Hf3ZrTi4Si8 (hafnium zirconium titanium silicide) (space group No. 6) / PBEsol / DOS within ~0.4 eV of EF: 0.362 states/eV per atom
γ-Ni / AM05 / DOS within ~0.4 eV of EF: 1.487 states/eV per atom / spin polarization near EF: -69.41 % / maximum local spin moment: 0.684 Bohr magnetons; vs observed: ordered moment 0.6 μB (for Ni, reduced to saturation at 0 K)
NbMo3S4Se4 (space group No. 6), antimony incorporated on the selenium sublattice (SbSe) (site 1 of 4), with 12.5% antimony / r2SCAN+D3(BJ) / DOS within ~0.4 eV of EF: 0.253 states/eV per atom
CdGeN2 (space group No. 156), carbon incorporated on the nitrogen sublattice (CN) (next to 1 Ge), with 25% carbon / SCAN / DOS within ~0.4 eV of EF: 0.206 states/eV per atom